First-principles data

compound	space group	system	theory	result	measured
CdZn2Te3	Imm2	-	r²SCAN+rVV10	mass per unit volume 5.76 g/cm³; decomposition energy (negative if stable) 6 meV atom⁻¹; energy of cohesion 2.56 eV/atom	-
ZrSnTe	P4/nmm	-	r²SCAN+rVV10	ρλ figure of merit 50.8 10⁻¹⁶ Ω m²; ρ_0λ along the optimal transport axis 36.3 10⁻¹⁶ Ω m²; worst-axis ρλ product 253.3 10⁻¹⁶ Ω m²; transport spin polarization (negative if minority spins dominate) 0.00 %	-
Ti5O	C2/m, No. 12	spin-orbit: if heavy	r2SCAN meta-GGA	logarithmic average phonon frequency ω_log in r2SCAN, including any spin-orbit correction 22.7 meV; defect-free London length λ_L 95 nm; clean-limit coherence length (r2SCAN, with any SOC correction) 485 nm; λ × mean-squared phonon energy from r2SCAN (SOC correction included, if any) 285 meV²	-
K2AuP	Cmcm, No. 63	-	strained cells' levels (r²SCAN, without spin-orbit coupling)	electron deformation potential 1.7 eV	-
Sc6VO12	R-3	-	r²SCAN, with independent particles	k (film, λ = 193 nm) 1.04; n_film(193 nm) 2.42	-
PtSi3P2	P1, No. 1	-	r²SCAN, static, by perturbation theory	max. static d_eff (all polarizations parallel) 130.02 pm/V; powder average of the second-order non-linear coefficient d at zero frequency 59.859 pm/V	-
Sr5Si7	P-62m, No. 189	-	r²SCAN+rVV10	mass per unit volume 3.48 g/cm³; decomposition energy (negative if stable) 18 meV atom⁻¹; energy of cohesion 4.11 eV/atom; electronic density of states at the Fermi level N(E_F) 0.23 per eV per atom	-
GaAlAsP	Cc, No. 9	-	r2SCAN meta-GGA	mean atomic volume 21.6 Å³ per atom	-
Sc8RuAg2	C2/m	(100) surface	r2SCAN meta-GGA	E_surf 1.40 J/m²	-
La4ZnTe3	Cmmm	-	r2SCAN meta-GGA	intermediate principal plasma energy normalized to the largest 0.70; solar absorption efficiency of a flat surface 56 %; luminous transmittance in daylight (10 nm film) 66 %; −Re(ε)/Im(ε) at a wavelength of 633 nm 0.17; spectral reflectance at 633 nm 36 %; reflectance contrast between polarisations at 633 nm 9 points	-
tetragonal SrSi2	-	-	r2SCAN meta-GGA	E_form -0.41 eV/atom	formation enthalpy = -120.9 kJ/mol (298 K, Knudsen effusion mass spectrometry and weight loss)
β-SnSe	-	-	HSE06 hybrid DFT	calculated lowest direct bandgap 0.72 eV	SnSe (orthorhombic layered, Pnma): smallest direct gap = 1.06 eV (single crystal, 300 K, spectroscopic ellipsometry)